DFT results

[r2SCAN+rVV10] CaFe₅As₃ (P2₁/m): V/N = 14.9 Å^3/atom; vs measured: volume 14.78 Å³/atom (293 K, diffraction)
[r2SCAN meta-GGA] Zn₂CrN₃ (Cmc2₁): formation energy from the elements = -0.29 eV atom⁻¹
[HSE06 hybrid DFT] LuCrO₃ (Pnma): net magnetization = 0.00 μB/atom
[r2SCAN meta-GGA] Sr₂ZnGeSi₂(112̄0) surface (P6₃/mmc): specific surface energy = 0.72 J/m2
[r2SCAN meta-GGA] Sr2Ag3Ga5 (Ibam): V/N = 21.5 Å^3/atom
[r2SCAN+DMFT at 600 K] rocksalt NiO: fractional character of one magnetic ion type at the poorer band-gap edge from DMFT = 0.00 %
[r2SCAN+rVV10] FeNbTe₂ (P2₁/c) (remark: the magnetic order is undecided): largest site-resolved magnetic moment = 2.52 μB, saturation magnetization = 0.24 T, abs(P(E_F)) = 32 %, FM stabilisation energy against the most favourable competing order = 1 meV per magnetic atom
[r2SCAN meta-GGA] LiAg₃O₂ (Ibam): formation energy from the elements = -0.67 eV atom⁻¹
[the RPA on formation and cohesion (on r2SCAN's orbitals)] defect chalcopyrite ZnGa₂Te₄: energy of formation from the elements within the RPA = -0.49 eV atom⁻¹, E_coh (RPA) = 2.70 eV atom⁻¹
[r2SCAN meta-GGA] Fe₄CoAl(011̄2) surface (P3m1): specific surface energy = 2.35 J/m2
[DFT (PBEsol)] Sc₃P₂ (Pnma): calculated energy band gap = 0.00 eV
[r2SCAN meta-GGA] ZnGeO₃ ilmenite: modulus of rigidity = 63 GPa, modulus of elasticity in tension = 169 GPa
[r2SCAN+rVV10] HgGeS(102) surface (P2₁/m): specific surface energy = 0.28 J/m2
[r2SCAN meta-GGA] NbGaGe (Fdd2): calculated energy band gap = 0.00 eV
[r2SCAN meta-GGA] AlHf₄N₃ (Pm3̄m): V/N = 13.6 Å^3/atom
[r2SCAN+U] LiLa₂FeO₆ (R3̄): average voltage vs. Li down to 1.5 V = 2.68 V, specific capacity for lithium down to 1.5 V = 123 mAh/g, volume expansion on discharge to 1.5 V vs. Li metal = 22 %, proportion of total capacity available from complete Fe reduction = 100 %
[r2SCAN+DMFT at 600 K with a fixed double counting, paramagnetic] D019 Mn₃Ga: paramagnetic DMFT band gap = 0.0 eV, max. local √⟨m_z²⟩ (DMFT) = 3.35 μB, local magnetic moment at long times in dynamical mean-field theory = 3.04 μB; vs measured: Mn3Ga (tetragonal DO22, I4/mmm): band gap 0 eV (a metal, no gap)
[r2SCAN+U] GdY₃V₄O₁₆ (C222) (remark: the magnetic order is undecided): net magnetization = 0.29 μB/atom
[r2SCAN meta-GGA] VTcGa (I4mm): V/N = 14.0 Å^3/atom
[PBEsol+DMFT at 600 K with a fixed double counting, paramagnetic] Fe₃Cu (Pm3̄m): paramagnetic DMFT band gap = 0.0 eV, max. local √⟨m_z²⟩ (DMFT) = 2.46 μB, largest long-time local moment (z component, paramagnetic DMFT) = 1.96 μB
[r2SCAN meta-GGA] Zn5SeS4 (P3m1): formation energy from the elements = -0.94 eV atom⁻¹
[r2SCAN meta-GGA] MgZrF₆ (Fm3̄m): modulus of rigidity = 39 GPa, modulus of elasticity in tension = 102 GPa
[r2SCAN, with a core hole] BaSr2(AsO4)2 (R-3m), element: O: site-averaged oxygen 1s XPS binding energy calculated with a core hole = 528.38 eV, largest O 1s core-level shift between any two sites = 0.18 eV
[r2SCAN meta-GGA] HfAl₄C₄ (P3̄m1): incompressibility = 188 GPa
[AFQMC on cohesion (with the RPA's size correction)] Rb₂HgSnTe₄ (I4̄2m): AFQMC cohesive energy = 2.56 eV atom⁻¹, relative correlation contribution to the cohesive energy = 49 %
[PBEsol+DMFT at 600 K with a fixed double counting, paramagnetic] NbFe (R3̄m): paramagnetic DMFT band gap = 0.0 eV, DFT+DMFT mass enhancement factor = 1.97, DMFT electronic specific heat coefficient per formula unit = 20.0 mJ/(mol K²), max. local √⟨m_z²⟩ (DMFT) = 2.03 μB, local magnetic moment at long times in dynamical mean-field theory = 0.96 μB
[diffusion Monte Carlo on cohesion (with LDA's fixed nodes, against r2SCAN)] CsBaPS₄ (Pnma): cohesive energy correction ΔE_coh from diffusion quantum Monte Carlo = 0.01 eV atom⁻¹
[r2SCAN+DMFT at 600 K with a fixed double counting] Fe (Fm-3m), double counting: fixed, bands: r2scan, kelvin: 600: spectral weight on magnetic ions normalised to the total at the poorer edge of the DMFT energy gap, assigned 0 if there is no gap or a broad band sets it = 0.00 %, average long-lived magnetic moment of the Fe atoms from DMFT = 1.48 μB
[HSE06 hybrid DFT] Sr₂Mg(CO₃)₃ (P31c): calculated minimum direct energy gap = 6.76 eV
[r2SCAN meta-GGA] VMnFe4Si2 (R-3m): incompressibility = 243 GPa
[r2SCAN meta-GGA] schreibersite (Fe₃P): density ρ = 7.25 g/cm^3, energy relative to the most stable decomposition products = -25 meV per atom, cohesion energy = 4.61 eV atom⁻¹, total DOS at the Fermi energy = 0.49 per eV per atom; vs measured: density 7.132 g/cm³ (X-ray)
[HSE06 hybrid DFT] RbBa₂I₅ (P2₁/c): calculated energy band gap = 4.73 eV